Crystal	Symmetry	Case	Method	Remark	Result	observed
hexagonal NbAl5	#182	uniaxial strain ∥ [0001]: +1.6%, transverse dimensions constant	PET-MAD-S 1.6 (machine-learned potential)	without LO-TO splitting	highest Γ-point phonon frequency 343 cm-1	-
rhombohedral PbSi4C2Ge3	#160	(0001) in-plane biaxial strain of +2.4%	rev-vdW-DF2	-	strain along the (0001) plane normal -0.777 %	-
trigonal In5GaSbAs5	#156	-	MACE-MPA-0 (machine-learned potential)	without LO-TO splitting	highest Γ-point phonon frequency 227 cm-1	-
cubic CoFe	#221	-	DFT (PBEsol)	-	lattice parameter a 2.797 Å; density 8.708 g cm⁻³; average nearest-neighbor distance 2.423 Å	a = 2.856 Å, density = 8.2 g/cm³ (wairauite)
orthorhombic CsYCdSe3	#63	(010) in-plane biaxial strain of -2%	AM05	-	cell volume per atom 31 A^3/atom	unstrained CsYCdSe3 (Cmcm): volume = 30.91 Å³/atom (153 K, diffraction)
tetragonal InBN2	#115	-	DFT (PBE)	-	cell volume per atom 10 A^3/atom	-
orthorhombic In6P5As	#21	(001) in-plane biaxial strain of -1.2%	SevenNet-0 (machine-learned potential)	-	cell volume per atom 26 A^3/atom	-
alpha-zirconium nitride chloride	#59	-	vdW-DF2	-	cell volume per atom 21 A^3/atom	ZrNCl (R-3m): volume = 17.29 Å³/atom (diffraction)
Ti2Ni2AlP	R3m	-	DFT (PBEsol)	doubtful: it includes the strain energy of another functional's geometry	E_f -0.7 eV/atom	-
orthorhombic indium monosulfide	#58	(001) in-plane biaxial strain of -2.25%	DFT (PBEsol)	-	distance from In to its farthest first-shell neighbor 2.736 Å; strain along the (001) plane normal 1.371 %	-
SnSi7C8	Pm	+1.5% biaxial strain in the (001) plane	SCAN	-	calculated minimum direct band gap 2.002 eV	-
orthorhombic MnCoPd2	#47	+2.4% biaxial strain in (100), no Poisson relaxation	DFT (PBE)	-	magnetic moment per atom 1.6 Bohr magnetons per atom	-
orthorhombic ordered Ge0.5Si0.5O2	#65	under uniaxial strain of -0.8% in the [100] direction	HSE06@PBE	-	calculated minimum direct band gap 5.091 eV	-
cubic LAO	-	+1.6% biaxial strain in (001), no Poisson relaxation	DFT-LDA	doubtful	hole effective mass mh* harmonically averaged over directions 0.895 m_e	-
PtNiCu6	P4/mmm	+4.5% biaxial strain in the (001) plane, other dimensions held	DFT (PBE)	doubtful	energy relative to the unstrained structure 44.46 meV/atom	-
tetragonal CaSrSn2O6	#123	-	DFT (PBEsol)	-	cell volume per atom 13 A^3/atom	-
orthorhombic Pb2SnTiO6	#25	-	DFT (PBEsol)	-	electron band mass 0.69 m_e	-
LiF2	Cmce	on the lattice of AgF2	rVV10	-	electronic density of states near the Fermi level (within about 0.4 eV) 1.515 states/eV per atom; highest phonon frequency at q = 0 for the cell used in the calculation 445.0 cm-1	-
tetragonal ordered Mg0.75Zn0.25O	#123	uniaxial strain ∥ [001]: -4.5%, transverse dimensions constant	PET-OMAD-S (machine-learned potential)	-	energy relative to the unstrained structure 20.93 meV/atom; applied uniaxial stress (σ > 0 for tension) -17.01 GPa	-
monoclinic Th3B2C3	#10	-	r2SCAN meta-GGA	-	electronic density of states near the Fermi level (within about 0.2 eV) 0.312 states/eV per atom	-
orthorhombic sodium chromate	-	-	r2SCAN meta-GGA	doubtful; without LO-TO splitting	highest Γ-point phonon frequency 981 cm-1	-
InNaO	P4/mmm	-	r2SCAN+rVV10	-	electronic density of states near the Fermi level (within about 0.2 eV) 0.193 states/eV per atom	-
trigonal NbMoSe3Te	#156	(0001) in-plane biaxial strain of -1.6%	PBE+D3(BJ)	-	electronic density of states near the Fermi level (within about 0.2 eV) 0.804 states/eV per atom; energy relative to the unstrained structure 6.941 meV/atom; half-trace of the in-plane stress tensor (compression negative) -2.652 GPa	-
rock salt gallium nitride	-	-	DFT (PBEsol)	doubtful; without LO-TO splitting	highest Γ-point phonon frequency 250 cm-1	GaN (F-43m): highest zone-centre phonon = 552 cm⁻¹
orthorhombic ordered Hf0.75Ti0.25O2	#38	-	DFT (PBE)	-	cell volume per atom 11 A^3/atom	-
GaSe (gallium selenide)	-	2D slab, biaxially strained in plane by -2%	revPBE	-	calculated band gap Eg 2.6 eV	-
ZnHgSeTe	Pmm2	+1.5% biaxial strain in the (001) plane	DFT-LDA	-	cell volume per atom 28 A^3/atom	-
cubic BTO	#221	uniaxial strain ∥ [001]: +2%, transverse dimensions constant	DFT-LDA	-	average nearest-neighbor distance 2.148 Å; shortest Ba–neighbor distance in the first coordination shell 2.794 Å; distance from Ba to its farthest first-shell neighbor 2.823 Å	-
wurtzite GaAs	P63mc	-	DFT-LDA	-	lowest zone-centre optic mode frequency (negative when imaginary) 55.03 cm-1	-
MoSeTe	P63mc	+1% biaxial strain in the (0001) plane, other dimensions held	PBE+D3(BJ)	-	average nearest-neighbor distance 2.604 Å; shortest Te–neighbor distance in the first coordination shell 2.717 Å; distance from Te to its farthest first-shell neighbor 2.717 Å	-
monoclinic Pt2CuAl5	#6	(010) in-plane biaxial strain of +1.5%	DFT (PBE)	-	electronic density of states near the Fermi level (within about 0.2 eV) 0.297 states/eV per atom	-
cubic ScAgO3	#221	-	MACE-MPA-0 (machine-learned potential)	-	polycrystalline longitudinal elastic wave velocity vl 5.865 km s⁻¹; polycrystalline transverse sound velocity 2.366 km s⁻¹; Debye temperature from elastic constants 340.5 K	-